crystal; symmetry; theory; aggregate compressional wave velocity VP [km s⁻¹]; isotropic aggregate VS [km s⁻¹]; θD from the mean sound velocity [K]; lab value
cubic PdSn2; #225; PET-OMAD-S (machine-learned potential); 3.531; 1.294; 155.4; PdSn2 (tetragonal, I41/acd): Debye temperature 172.2 K (calorimetric, low-temperature heat capacity)
cubic Ba2GaTaO6; #225; PET-OMAD-S (machine-learned potential); 5.859; 3.252; 458.6; -
Ga5P3As2; Cm; DFT-r2SCAN; 5.745; 3.404; 405.6; -
cubic TiTa2Mo; #225; PET-OMat-S (machine-learned potential); 4.309; 1.770; 231.1; -
cubic Ti6PtAg; #200; PET-OMAD-S (machine-learned potential); 5.355; 2.903; 384.2; -
cubic Ca3NF3; #221; PET-OMAD-S (machine-learned potential); 7.341; 4.569; 603.2; -
B2 ScRu; Pm-3m; PET-OMAD-S (machine-learned potential); 5.190; 2.525; 336.3; -
monoclinic Cu2HgSnSeS2Te; #8; DFT-PBEsol; 3.828; 1.837; 214.3; -